Simulation summary

When C5H6N3Br [P-1, #2] is calculated with r²SCAN+rVV10, the atomic volume is 11 Å³/atom. As measured, it has a volume of 11.47 Å³/atom (293 K, diffraction).
When Br8 Ca1 Rb6 [R-3, #148] is calculated with hybrid DFT (HSE06), the calculated lowest direct bandgap is 5.39 eV, the calculated band gap including spin-orbit coupling is 5.22 eV and the calculated direct gap E_g,dir with spin-orbit coupling included is 5.22 eV.
When Al1 Mo5 Nb6 [Immm, #71] is calculated with DFT (r2SCAN), the ε_1 at 633 nm is -4.5 and the Im(ε) at 633 nm is 32.
When Cu2 Nd1 O2 Se2 Tb1 [P4mm, #99] is calculated with DFT (r2SCAN), the electron effective mass in the ab plane is 0.26 m0 and the m_e* along c is 0.42 m0.